DFT results

Crystal  Space group  System  Theory  Remark  Result  expt.
La2Pd4Al3  Cmce  (150) surface  PBEsol  -  surface energy 1.27 J/m²  -
MgNi3Rh3P4  P-6m2  (20-21) surface  RPBE  -  adsorption energy of C by RPBE 2.76 eV  -
delafossite-type NdCuO2  -  -  HSE06  4f levels left out  calculated band gap 3.78 eV  optical gap 3.14 eV (powder)
double perovskite Ba2MnWO6  Fm-3m  -  HSE06  -  formation energy -2.62 eV per atom  -
tetragonal TaRh  P4/mmm  -  r2SCAN  -  bulk modulus 257 GPa  -
ZnCN2  I-42d  -  r2SCAN, with faces that a learned potential relaxed and DFT didn't  -  formation energy of a 5 nm particle, from slabs that a learned potential relaxed and DFT didn't -0.074 eV per atom  -
monoclinic LiMgAlSe3(001) surface  Cc  -  r2SCAN  perhaps lowered by a distortion  surface energy 0.58 J/m²  -
triclinic Cd16RuSi15N32  P1  -  r2SCAN  -  volume 12.0 Å³ per atom  -